compound	symmetry	method	result	expt.
BaSrCa2S8	No. 3	DFT (r2SCAN)	hole effective mass (harmonic mean over directions) 0.679 m₀; maximum zone-centre vibrational frequency of the computational cell 467.7 1/cm; ΔE_mix vs. P2/c SrCaS4 and P2/c BaCaS4 3.910 meV/atom	-
NaCd2AlS4	No. 121	DFT (r2SCAN)	hole effective mass (harmonic mean over directions) 0.843 m₀	-
CsKBr2	R-3m	DFT-LDA	minimum optical phonon frequency ω_min at the Γ point (imaginary modes negative) 68.66 1/cm	-
ZrO2 (zirconia)	No. 137	MACE-MPA-0+D3(BJ) (machine-learned potential)	formation enthalpy -3.56 eV/atom	ZrO2 (α, monoclinic, P21/c): formation enthalpy = -263.04 kcal/mol (single crystal, 298.15 K)
triclinic magnesium pyrovanadate	-	DFT (PBEsol)	mean atomic volume 12.1 Å³/atom	volume = 12.13 Å³/atom (diffraction)
BeZn4SSe4	No. 160	HSE12s	mean atomic volume 21.3 Å³/atom	-
MgSnCl6	No. 148	SevenNet-l3i5 (machine-learned potential)	arithmetic mean of the Voigt and Reuss shear moduli 17.11 GPa; VRH Young's modulus 42.16 GPa; single-crystal elastic constant C11 43.89 GPa; single-crystal elastic constant C12 9.57 GPa; single-crystal elastic constant C13 19.62 GPa; single-crystal elastic constant C33 56.60 GPa	-
HfTaC2	Pmmn	DFT (PBEsol)	bulk modulus B 296 GPa	-